{"compound": "Hf4InC2As", "space_group": "P-6m2", "method": "MACE-MPA-0 (machine-learned potential)", "remark": "without LO-TO splitting", "highest-frequency Γ mode without LO–TO splitting [cm⁻¹]": 437}
{"compound": "Ag1 Cl6 Cs1 Fr1 In1", "space_group": "F-43m, No. 216", "method": "r²SCAN", "average electron effective mass [m0]": 0.30}
{"compound": "Pt1 Si1 Zr1", "space_group": "F-43m, No. 216", "method": "PET-OMat-S (machine-learned potential)", "ΔEf [eV/atom]": -1.03}
{"compound": "double perovskite barium magnesium tungstate", "space_group": "Fm-3m, No. 225", "method": "r2SCAN+SOC", "V/N [A^3/atom]": 13.3, "lab value": "volume = 13.32 Å³/atom (diffraction)"}
{"compound": "Na3Tl2InO6", "space_group": "C2/m", "method": "r2SCAN+D3(BJ)-ATM", "ΔEf [eV/atom]": -1.47}
{"compound": "Hf1 V3", "space_group": "Fm-3m, No. 225", "method": "OFR2", "calculated bandgap [eV]": 0.00}
{"compound": "cadmium(II) selenide", "space_group": "P42/mnm, No. 136", "system": "shear strain of +3.6% between the [110] and [001] directions", "method": "HSE", "calculated bandgap [eV]": 1.59, "lab value": "unstrained CdSe (phase not stated): band gap = 1.74 eV (bulk, direct)"}
{"compound": "F6 Hg1 In1 Rb1", "space_group": "P312, No. 149", "system": "constrained to the RbHgScF6 lattice", "method": "r²SCAN", "static dielectric constant κ": 6.5}
{"compound": "Cu2 Mg1 S1 Se1 Si1 Te2", "space_group": "Cm, No. 8", "method": "HSE", "density ρ [g/cm3]": 4.718, "average nearest-neighbor distance [Å]": 2.355, "unit-cell parameter a [Å]": 8.236, "unit-cell edge length b [Å]": 8.345, "c-axis lattice parameter [Å]": 6.916, "β (conventional cell) [deg]": 126.1}
{"compound": "Al2 As2 In3 P3", "space_group": "Imm2, No. 44", "system": "under biaxial strain of -1% in the (001) plane", "method": "GGA-PBEsol", "remark": "without LO-TO splitting", "highest-frequency Γ mode without LO–TO splitting [cm⁻¹]": 415}
{"compound": "Ge1 N8 Si5", "space_group": "F-43m, No. 216", "system": "pressurized to 4 GPa", "method": "HSE", "calculated bandgap [eV]": 4.92}
{"compound": "Ag1 Al1 B4", "space_group": "Immm, No. 71", "method": "HSE", "remark": "doubtful: it includes the strain energy of another functional's geometry", "ΔEf [eV/atom]": 0.32}
{"compound": "Mn2InB2", "space_group": "Cmmm", "method": "LDA", "DOS within ~0.2 eV of EF [states/eV per atom]": 0.717}
{"compound": "K2NaCuF6", "space_group": "Fm-3m", "method": "HSE", "largest local spin magnetic moment μ_spin [Bohr magnetons]": 1.309}
{"compound": "Ti3Nb2Cu", "space_group": "P4/mmm", "method": "GGA-PBEsol", "V/N [A^3/atom]": 15.9}
{"compound": "YGaCO", "space_group": "R-3m", "method": "MACE-MPA-0 (machine-learned potential)", "incompressibility [GPa]": 133}